r2SCAN predicts that MgRh2Ge2 (space group #11) has a calculated bandgap energy of 0.00 eV. HSE06 predicts that LiAgH2F8 (space group #2) has a calculated bandgap energy of 3.47 eV. HSE06 gives K3Ce2NpN6 (space group #12) a calculated bandgap energy of 2.41 eV. HSE06 predicts that Sr4PdTi3O12 (space group #2) has a calculated bandgap energy of 2.25 eV. HSE06 predicts that argyrodite Cu8SiS6 has a calculated bandgap energy of 1.99 eV. Measurements on Cu8SiS6 (phase matching PDF 00-039-1198, Pmn21) find a band gap of 1.84 eV (film, photoluminescence). r2SCAN+rVV10 predicts that C14H16Cl2N2O6 (space group #2) has a calculated bandgap energy of 1.63 eV. HSE06 gives Ag3PdF6 (space group #69) a calculated bandgap energy of 1.76 eV. HSE06 predicts that ordered HgTe0.2S0.8 (space group #156) has a calculated bandgap energy of 0.00 eV. r2SCAN predicts that CmAlH6 (space group #166) has a calculated bandgap energy of 2.50 eV. HSE06 predicts that Cs2IF7 (space group #15) has a calculated bandgap energy of 5.00 eV. HSE06 predicts that Sb2Te2S (space group #62) has a calculated bandgap energy of 0.38 eV. HSE06 predicts that Cs4AcPa3O12 (space group Im-3m) has a calculated bandgap energy of 0.00 eV. r2SCAN predicts that RbK2Mg3H9 (space group R-3m) has a calculated bandgap energy of 3.46 eV. r2SCAN gives LaRhIrGe2 (space group #129) a calculated bandgap energy of 0.00 eV. HSE06 predicts that ordered Ba0.8Sr0.2H2 (space group #166) has a calculated bandgap energy of 2.06 eV. HSE06 predicts that Cs2PuS3 (space group P21/m) has a calculated bandgap energy of 1.62 eV.